Ag1 Cu1 S1 [Cmcm] | PET-OMAD-S (machine-learned potential) | volume: 17.6 Å³ per atom; vs measured: volume 18.00 Å³/atom (diffraction)
B31 MnP | PBE | distance from phosphorus to the furthest atom in its first coordination sphere: 2.626 Å
C1 Mg1 Ni3 [Pm-3m], 3 GPa | SevenNet-0 (machine-learned potential) | volume: 10.9 Å³ per atom
α-NaAlO₂ | PBEsol | crystallographic density Dx: 3.591 g/cm3 | ⟨dNN⟩: 2.039 Å | unit-cell parameter a: 2.873 Å | unit-cell parameter c: 15.90 Å | mean distance between the sodium site and the 6 closest atoms: 2.336 Å; vs measured: density 3.61 g/cm³ (α-NaFeO2 type, high-pressure form, synthesised at 110 kbar and 900 C), a = 2.868, c = 15.88 Å (α-NaFeO2 type)
Au2 Ba1 Se4 Zr1 [Imm2] | r²SCAN | DOS within ~0.2 eV of EF: 0.187 states/eV per atom
Co3 Fe1 Mn1 Si3 [P-31m] | PBE | net spin moment: 0.63 μB per atom
Ca1 O2 Zn1 [P3m1] | BLYP | volume: 15.5 Å³ per atom
Ga1 O6 Pb2 Sb1 [P4/mmm], uniaxial strain ε = +1.5% along [110] | HSE06@PBE | computed smallest direct gap: 1.796 eV
F4 Pb1 Sn1 [C222₁], under biaxial strain of +1% in the (010) plane | PBEsol | volume: 17.9 Å³ per atom
In6P5N [P31m] | MACE-MPA-0 (machine-learned potential) | lowest zone-centre optic mode frequency (negative when imaginary): 58.90 cm⁻¹
β-cristobalite SiO₂ [Fd-3m], 1.5 GPa | MS2 (remark: doubtful) | hole effective mass (harmonic mean over directions): 1.574 m_e
Lu1 Nb1 O4 [P2/c], under biaxial strain of +0.75% in the (001) plane | MACE-MPA-0+D3(BJ) (machine-learned potential) | volume: 11.9 Å³ per atom
Be1 Cd2 Hg1 S4 [Pmm2] | WC (remark: doubtful) | hole effective mass (harmonic mean over directions): 0.345 m_e
cubic perovskite RbZnF₃ | rSCAN | computed energy gap: 4.62 eV
Hf1 O4 Si1 [P2] | PBEsol | E_form: -3.10 eV/atom; vs measured: Hf1 O4 Si1 (I41/amd): formation enthalpy -2050 kJ/mol (powder, 298 K, drop solution calorimetry)
Lu1 O3 Y1 [P3m1], under biaxial strain of -3% in the (0001) plane | r²SCAN | hole effective mass (harmonic mean over directions): 0.959 m_e | average in-plane normal stress (+ tensile, − compressive): -10.22 GPa
ordered InGa₀.₅Al₀.₅Se₃ [P-6m2] | PBEsol | elastic stiffness coefficient c44: 28.95 GPa | VRH Poisson's ratio: 0.363 | aggregate compressional wave velocity VP: 4.046 km/s | transverse acoustic velocity vT in polycrystalline form: 1.875 km/s | Debye temperature derived from elastic moduli: 216.9 K
Ta5Al2C3 [R-3m] | SevenNet-l3i5 (machine-learned potential) | volume: 13.9 Å³ per atom
Bi2 Ge1 Te4, 2D sheet | GLLB-SC | hole effective mass (harmonic mean over directions): 0.656 m_e
Ba1 O1 S1 Sr1 [P4/mmm] | PBE | bulk modulus B0: 53 GPa
wurtzite InAs [P6₃mc], under biaxial strain of -1% in the (0001) plane | PBE | strain energy Es: 2.008 meV per atom | average in-plane normal stress (+ tensile, − compressive): -1.092 GPa
NiAs-type SnCu [P6₃/mmc], uniaxial strain ε = -1.5% along [0001] | r2SCAN+SOC (remark: doubtful) | strain energy Es: 1.657 meV per atom
ordered ReS₁.₅Te₀.₅ [P3m1] | r²SCAN | net spin moment: 0.10 μB per atom
Bi1 Co3 Li4 O8 [C2/m] | PBE+U | net spin moment: 0.13 μB per atom
ordered Mo₀.₅W₀.₅B₄ [C2/m] | PBEsol | E_form: -0.19 eV/atom
Nb1 S4 W1 [P-6m2] | r²SCAN | DOS within ~0.2 eV of EF: 0.423 states/eV per atom
cubic perovskite BaTiO₃, under +1.5% shear between [001] and [110] | rigid-ion Morse (force field) | strain energy Es: 1.175 meV per atom | shear stress component: 1.958 GPa
Ru2 Si1 [Pnma] | PBEsol | volume: 12.9 Å³ per atom
C6 Cr2 Hf1 Ta3 [C2], alternating spin-up and spin-down (001) planes | PBE | net spin moment: 0.00 μB per atom
La2 O7 Zr2 [Fd-3m] | PBE | effective mass of electrons: 0.95 m_e
ordered Ti₀.₂₅Zr₀.₅Hf₀.₂₅Si [Pmm2] | PBEsol | DOS within ~0.2 eV of EF: 0.407 states/eV per atom
B2 AlCo [Pm-3m] | SCAN | volume: 11.1 Å³ per atom